ZrYB4 (space group #71); HISS; density of states N(E) averaged over approximately E_F ± 0.2 eV 0.157 states/eV per atom
SrCu2O2 (space group I41/amd), +0.8% uniaxial strain along [110]; CHGNet 0.3.0 (machine-learned potential); strain energy 0.152 meV/atom; uniaxial tensile stress (negative in compression) 0.381 GPa
Sn3Cu2 (space group #164); r²SCAN+SOC; density of states N(E) averaged over approximately E_F ± 0.2 eV 0.383 states/eV per atom
A15 AuNb3, under biaxial strain of +1% in the (110) plane; HSE06; atomic volume 17.7 A^3/atom; vs expt.: unstrained AuNb3 (Pm-3n): volume 17.66 Å³/atom (diffraction)
Mg3CdO4 (space group C2/m); TM; formation energy from the elements -2.36 eV atom⁻¹
SrO3 (space group Aea2), +4.5% shear strain between [100] and [010]; WC; strain energy 2.861 meV/atom; τ 1.433 GPa
Zn2GeO4 (space group I-42m); PBEsol; atomic volume 13.1 A^3/atom; vs expt.: Zn2GeO4 (R-3): volume 13.41 Å³/atom (diffraction)
Pd3CuSc4 (space group #123); r²SCAN (remark: doubtful); density of states N(E) averaged over approximately E_F ± 0.2 eV 0.528 states/eV per atom
Mo2Nb (space group #69); PET-OMAD-S (machine-learned potential); polycrystalline shear modulus in the Voigt-Reuss-Hill approximation 75.46 GPa; E_Hill 203.3 GPa; Poisson's ratio ν_H in the Hill approximation 0.347; polycrystalline longitudinal sound velocity 5.718 km s⁻¹; polycrystalline transverse sound velocity 2.766 km s⁻¹; Θ_D (elastic) 367.4 K
NaTaSe2 (space group P-6m2); RPA@r²SCAN; formation energy from the elements -1.09 eV atom⁻¹
Pt2CuGa (space group Fmmm); r²SCAN+D3(BJ)-ATM; density of states N(E) averaged over approximately E_F ± 0.4 eV 0.236 states/eV per atom
Ga2Tl2S3Te (space group #156), pressurized to 1 GPa; LDA (remark: without LO-TO splitting); ω_max(Γ) 281 1/cm